Compound; Symmetry; Theory; Result; expt.
AlLiS2; I-42d; HSE06; computed minimum direct energy gap 4.59 eV; -
Ta2ThMnO6; Imm2; r²SCAN+U; computed minimum direct energy gap 0.55 eV; -
Ga2BeS4; P-42m; HSEsol; "computed minimum direct energy gap 3.39 eV; theoretical density 3.54 g/cc; energy relative to competing phases 11 meV atom⁻¹"; -
SnCuF3; R3m; rev-vdW-DF2; computed minimum direct energy gap 1.64 eV; -
MgKP; P4/nmm; HSE06; computed minimum direct energy gap 2.56 eV; -
HgIBr; Cmc2_1; r²SCAN+rVV10; computed minimum direct energy gap 2.37 eV; HgIBr (alloy, Cmc21): band gap = 2.7 eV (approximate absorption edge from UV-vis diffuse reflectance)
ordered AgIn0.5Ga0.5S2; I-4; HSE06; computed minimum direct energy gap 1.86 eV; -
GaInZnSe4; I-4; r²SCANh; "computed minimum direct energy gap 2.27 eV; theoretical density 5.24 g/cc; energy relative to competing phases 4 meV atom⁻¹"; -
AuCs3Te; R-3; PBE; computed minimum direct energy gap 1.54 eV; -
CuAgLi2F6; R-3; HSE06; "computed minimum direct energy gap 2.26 eV; theoretical density 3.94 g/cc"; -
Ag2KSbS4; I-42m; HSE06; computed minimum direct energy gap 2.07 eV; -
PbBaRaTeO6; R3; HSE06; "computed minimum direct energy gap 5.06 eV; theoretical density 7.62 g/cc; energy relative to competing phases 35 meV atom⁻¹"; -
Sc3AsSe3; Pm-3m; HSE06; computed minimum direct energy gap 0.24 eV; -
Ba3Co2O6; I4/mmm; r²SCAN+U; computed minimum direct energy gap 1.29 eV; -
CuLiP2N4; I-4; HSE06; computed minimum direct energy gap 4.07 eV; -
vacancy-ordered double perovskite Cs2TeCl6; Fm-3m; HSEsol; "computed minimum direct energy gap 3.59 eV; theoretical density 3.49 g/cc; energy relative to competing phases -93 meV atom⁻¹"; density = 3.51 g/cm³ (cubic)
Ir2Sr2K2O9; P321; r2SCAN; computed minimum direct energy gap 0.70 eV; -
Na2LaBiTe4; C2/m; HSE06+D3; "computed minimum direct energy gap 2.13 eV; theoretical density 6.02 g/cc; energy relative to competing phases 8 meV atom⁻¹"; -
NaLiGeF6; R3; r²SCANh; "computed minimum direct energy gap 8.68 eV; theoretical density 3.25 g/cc; energy relative to competing phases 22 meV atom⁻¹"; -
ZnSO4; P3_121; r2SCAN; computed minimum direct energy gap 5.44 eV; -
SrZrF6; Fm-3m; PBE0; "computed minimum direct energy gap 10.12 eV; theoretical density 2.79 g/cc; energy relative to competing phases -19 meV atom⁻¹"; -
VMn2O6; P4_2/mnm; B3LYP; "computed minimum direct energy gap 2.48 eV; theoretical density 4.98 g/cc"; -
ZnPb2F6; Cmce; HSE06; "computed minimum direct energy gap 6.13 eV; theoretical density 7.84 g/cc; energy relative to competing phases 27 meV atom⁻¹"; -
ScY7O12; R-3; HSE06; computed minimum direct energy gap 5.92 eV; -
SnKAs; P6_3mc; HSE06; computed minimum direct energy gap 0.85 eV; -
Zn2GeS4; I-42m; HSE06; computed minimum direct energy gap 3.62 eV; -
Sn2ClF7; P-4m2; HSE06; computed minimum direct energy gap 3.87 eV; -
Cu3CsSe2; C2/m; r²SCAN+rVV10; computed minimum direct energy gap 0.53 eV; -
HfAgAc3S7; P6_3; HSE06; "computed minimum direct energy gap 3.24 eV; theoretical density 6.42 g/cc; energy relative to competing phases 28 meV atom⁻¹"; -
NiMgO2; I4_1/amd; r²SCAN+U; computed minimum direct energy gap 4.05 eV; -
B3Se2S3I; P2_1/m; HSE06; computed minimum direct energy gap 1.82 eV; -
rhombohedral BiI3; -; HSE06+D3; "computed minimum direct energy gap 3.05 eV; theoretical density 6.08 g/cc; energy relative to competing phases -145 meV atom⁻¹"; smallest direct gap = 1.96 eV (single crystal, spectroscopic ellipsometry), density = 5.778 g/cm³ (293 K)